Simulation summary

1. tetragonal TiIr3 (I4/mmm): r2SCAN meta-GGA phonon-limited resistivity at 300 K 22.8 μΩ cm
2. B2 LuAu (Pm-3m), -1.5% equibiaxial strain in (001): r2SCAN meta-GGA phonon-limited resistivity at 300 K 17.6 μΩ cm
3. rock-salt ZrN (Fm-3m), at 2.5 GPa: DFT (PBEsol) phonon-limited resistivity at 300 K 10.8 μΩ cm; vs lab value: ZrN (cubic (A1), Fm-3m) at ambient pressure: resistivity = 13.6 μΩ cm
4. orthorhombic TaTiGe2Si2 (F222): DFT (PBEsol) phonon-limited resistivity at 300 K 14.8 μΩ cm
5. AlB2-type ZrB2 (P6/mmm), pressurized to 10 GPa: r2SCAN meta-GGA phonon-limited resistivity at 300 K 4.4 μΩ cm; vs lab value: ZrB2 (AlB2 type, P6/mmm) at ambient pressure: resistivity = 9.2 μΩ cm (293 K)
6. tetragonal ZrTaAl2 (P4/mmm): r2SCAN meta-GGA phonon-limited resistivity at 300 K 15.4 μΩ cm
7. trigonal Nb2C (P-3m1): r2SCAN meta-GGA phonon-limited resistivity at 300 K 23.0 μΩ cm; vs lab value: Nb2C (hcp, P63/mmc): resistivity = 65 μΩ cm (298 K)
8. cubic Ag (Fm-3m), pressurized to 5 GPa: DFT (PBEsol) phonon-limited resistivity at 300 K 1.4 μΩ cm; vs lab value: Ag (Fm-3m) at ambient pressure: resistivity = 1.63 μΩ cm (bulk)
9. hexagonal Mo2CGe (P6_3/mmc): DFT (PBEsol) phonon-limited resistivity at 300 K 31.5 μΩ cm
10. D022 NbPd3 (I4/mmm), [001]–[110] shear strain: +1.2%: DFT (PBEsol) phonon-limited resistivity at 300 K 12.7 μΩ cm
11. AlB2-type TiB2, uniaxial strain ε = -2.4% along [1-100]: DFT (PBEsol) phonon-limited resistivity at 300 K 5.7 μΩ cm; vs lab value: unstrained TiB2 (P6/mmm): resistivity = 6.4 μΩ cm (single crystal, 298 K)
12. orthorhombic NbMoSi4 (Cmmm): DFT (PBEsol) phonon-limited resistivity at 300 K 15.0 μΩ cm
13. bcc Ta: DFT (PBEsol) phonon-limited resistivity at 300 K 12.4 μΩ cm; vs lab value: resistivity = 12.45 μΩ cm (293 K)
14. hexagonal TaVN2 (P-6m2): DFT (PBEsol) phonon-limited resistivity at 300 K 24.3 μΩ cm
15. CrB-type CaSi (Cmcm), at 8 GPa: DFT (PBEsol) phonon-limited resistivity at 300 K 27.4 μΩ cm; vs lab value: CaSi (Cmcm) at ambient pressure: resistivity = 282 μΩ cm (polycrystal, 273 K)
16. MoTaW2 (P4mm): DFT (PBEsol) phonon-limited resistivity at 300 K 4.0 μΩ cm
17. TiMoN (I-4m2): DFT (PBEsol) phonon-limited resistivity at 300 K 51.2 μΩ cm
18. bcc Rb, +2.4% equibiaxial strain in (111): DFT (PBEsol) phonon-limited resistivity at 300 K 16.8 μΩ cm; vs lab value: unstrained Rb (bcc, Im-3m): resistivity = 12.5 μΩ cm (293 K)
19. CuRu3Al2 (P-3m1), on the lattice of NbRu3Al2: DFT (PBEsol) phonon-limited resistivity at 300 K 40.7 μΩ cm
20. B2 MgY (Pm-3m): DFT (PBEsol) phonon-limited resistivity at 300 K 47.3 μΩ cm
21. cubic ordered Nb0.5Ta0.5 (Pm-3m), at the lattice parameters of NbW: DFT (PBEsol) phonon-limited resistivity at 300 K 11.2 μΩ cm; vs lab value: unstrained Nb0.5Ta0.5 (alloy, Im-3m): resistivity = 16.66 μΩ cm (300 K, drawn wire)
22. tetragonal ordered W0.5Mo0.5 (P4/nmm): r2SCAN meta-GGA phonon-limited resistivity at 300 K 6.4 μΩ cm
23. NaTl-type LiGa: DFT (PBEsol) (remark: doubtful) phonon-limited resistivity at 300 K 36.4 μΩ cm
24. Ti2Mo (P-3m1), on the lattice of W2Mo: DFT (PBEsol) phonon-limited resistivity at 300 K 41.2 μΩ cm